First-principles data

hexagonal AlBaBO₃F₂ [#190]
functional: PBEsol0
calculated band gap: 8.98 eV
lab value: optical gap 7.52 eV (UV absorption edge)

alpha-Ga2O3 [R-3c]
functional: GGA-PBE
calculated band gap: 2.64 eV
lab value: band gap 5.1 eV (α, corundum)

hafnium(IV) selenide, 2D form
functional: HSEsol
calculated band gap: 1.27 eV

Pb3Zr2TiO9 [Pm], -2% biaxial strain in the (001) plane
functional: HSEsol
calculated band gap: 3.70 eV